{"formula": "Mg3Zn5Te8", "sg": "Pmm2", "case": "Pmm2 order with 25% unlike pairs", "xc": "r2SCAN", "volume [Å³/atom]": 30.4}
{"formula": "orthorhombic CuSnO2", "sg": "Imma", "xc": "LDA", "remark": "doubtful: it includes the strain energy of another functional's geometry", "formation energy [eV/atom]": -1.00}
{"formula": "monoclinic YLuSi2O7", "sg": "C2", "xc": "PBE", "mean electron effective mass [m_e]": 0.48}
{"formula": "tetragonal IrRhAl2", "sg": "P4/mmm", "case": "-1% biaxial strain in the (001) plane", "xc": "LDA", "density of states within about 0.2 eV of the Fermi level [states/eV per atom]": 0.324, "mean Fermi velocity [10⁵ m/s]": 4.217, "energy relative to the unstrained cell [meV/atom]": 2.919, "mean in-plane stress, positive in tension [GPa]": -2.820}
{"formula": "rhombohedral HfSi5N8", "sg": "R-3m", "xc": "PBEsol", "mean electron effective mass [m_e]": 0.45}
{"formula": "ScAgSn2O6", "sg": "I-42m", "xc": "PBE", "calculated smallest direct gap [eV]": 1.478}
{"formula": "Hf3ZrS6Se2", "sg": "Pm", "xc": "PET-MAD-S 1.6+D3(BJ) (machine-learned potential)", "volume [Å³/atom]": 23.2}
{"formula": "rhombohedral BiFeO3 (bismuth iron oxide)", "sg": "R3c", "xc": "LDA", "net magnetic moment [μB/atom]": 0.53, "measured": "BiFeO3 (perovskite): saturation moment per atom = 0.01 μB (in a saturating field, 5 K, weak ferromagnetism of canted antiferromagnet, epitaxial film, SQUID magnetometry)"}
{"formula": "hexagonal InAlSe3", "sg": "P63/mmc", "case": "on the lattice of InAlS3", "xc": "r²SCAN+rVV10", "calculated smallest direct gap [eV]": 1.311}
{"formula": "monoclinic AlCl3 (aluminium trichloride)", "sg": "C2/m", "case": "-2.4% biaxial strain in the (001) plane", "xc": "HSE06@PBE", "calculated band gap [eV]": 6.59}
{"formula": "monoclinic Fe5Ni3", "sg": "C2", "case": "-3% uniaxial strain along [010]", "xc": "PET-OMat-S (machine-learned potential)", "energy relative to the unstrained cell [meV/atom]": 4.498, "uniaxial stress, positive in tension [GPa]": -4.185}
{"formula": "hexagonal iron monoselenide", "xc": "PBE", "density of states within about 0.2 eV of the Fermi level [states/eV per atom]": 1.097, "spin polarisation near the Fermi level [%]": -42.35, "largest spin moment on one atom [μB]": 2.350}
{"formula": "monoclinic LaLuSi2O7", "sg": "C2", "xc": "PBE", "mean electron effective mass [m_e]": 0.55}
{"formula": "cubic TbIn2Ga", "sg": "Fm-3m", "xc": "MACE-MPA-0 (machine-learned potential)", "formation energy [eV/atom]": -0.15}
{"formula": "hexagonal GdYN2", "sg": "P-6m2", "case": "at 10 GPa", "xc": "AM05+U", "largest spin moment on one atom [μB]": 6.872}
{"formula": "triclinic BaSr2Cr3O9", "sg": "P1", "xc": "PBE+U", "net magnetic moment [μB/atom]": 0.40}
{"formula": "tetragonal Sc2InN3", "sg": "I4/mmm", "case": "-0.75% uniaxial strain along [110]", "xc": "r2SCAN", "mean transverse strain [%]": 0.202}
{"formula": "monoclinic In3AlP2As2", "sg": "Cm", "case": "+1% biaxial strain in the (001) plane", "xc": "vdW-DF-C09", "hole mass (harmonic mean over directions) [m_e]": 0.126}
{"formula": "HfOTe", "sg": "P3m1", "xc": "r²SCAN+rVV10", "formation energy [eV/atom]": -2.08}
{"formula": "Ag3SCl", "sg": "R3", "xc": "r2SCAN", "remark": "without LO-TO splitting", "highest zone-center phonon frequency [cm-1]": 275}
{"formula": "Mg2SnSiO6", "sg": "Cc", "case": "on the lattice of Mg2GeSiO6", "xc": "AM05", "calculated smallest direct gap [eV]": 2.496}
{"formula": "hexagonal PbZnTe2", "sg": "P63mc", "xc": "r²SCAN+rVV10", "volume [Å³/atom]": 32.6}
{"formula": "monoclinic CuAsCl4", "sg": "C2/m", "xc": "LDA", "remark": "without LO-TO splitting", "highest zone-center phonon frequency [cm-1]": 292}
{"formula": "cubic Co (cobalt metal)", "sg": "Im-3m", "xc": "PBE", "density of states within about 0.2 eV of the Fermi level [states/eV per atom]": 1.480, "mean Fermi velocity [10⁵ m/s]": 3.260, "spin polarisation near the Fermi level [%]": -79.87, "largest spin moment on one atom [μB]": 1.811, "measured": "Co (Im-3m): ordered moment = 1.7 μB (film, for Co)"}
{"formula": "monoclinic CaZrTa2O8", "sg": "C2", "xc": "PBEsol", "formation energy [eV/atom]": -3.16}
{"formula": "orthorhombic Ni2CuSn", "sg": "Ama2", "case": "-2.4% biaxial strain in the (001) plane", "xc": "PBE", "density of states within about 0.2 eV of the Fermi level [states/eV per atom]": 0.576}
{"formula": "AlB2-type hafnium diboride", "xc": "PBE", "density of states within about 0.2 eV of the Fermi level [states/eV per atom]": 0.102, "shear modulus (Hill average) [GPa]": 243.1, "Young's modulus (Hill average) [GPa]": 552.5, "elastic constant C11 [GPa]": 598.0, "elastic constant C12 [GPa]": 69.55, "elastic constant C13 [GPa]": 124.6, "measured": "shear modulus = 236 GPa (hexagonal, average shear modulus), Young's modulus = 480 GPa (hexagonal)"}
{"formula": "inverse perovskite Ba3PbO", "sg": "Pm-3m", "xc": "PBEsol", "shear modulus (Hill average) [GPa]": 27.09, "Young's modulus (Hill average) [GPa]": 66.17, "elastic constant C11 [GPa]": 74.63, "elastic constant C12 [GPa]": 22.00, "elastic constant C44 [GPa]": 27.62, "Poisson's ratio (Hill average)": 0.221}
{"formula": "trigonal TiCoNiSi6", "sg": "P3m1", "xc": "SevenNet-0 (machine-learned potential)", "elastic constant C44 [GPa]": 48.08, "Poisson's ratio (Hill average)": 0.385, "longitudinal speed of sound in a polycrystal [km/s]": 6.931, "transverse speed of sound in a polycrystal [km/s]": 2.995, "elastic Debye temperature [K]": 415.8}
{"formula": "TaNbO5", "sg": "I4mm", "xc": "PBE", "volume [Å³/atom]": 19.1}
{"formula": "rhombohedral ScInAl2O6", "sg": "R3", "xc": "PBEsol", "lattice constant a [Å]": 5.110, "lattice constant c [Å]": 13.25, "density [g/cm³]": 5.148, "mean distance to the nearest neighbour [Å]": 1.925, "shortest distance from O to its first shell of neighbours [Å]": 1.882, "longest distance from O to its first shell of neighbours [Å]": 2.285}
{"formula": "trigonal Na3LiS4", "sg": "P-3m1", "case": "-1.2% biaxial strain in the (0001) plane", "xc": "mBJ", "calculated band gap [eV]": 2.47}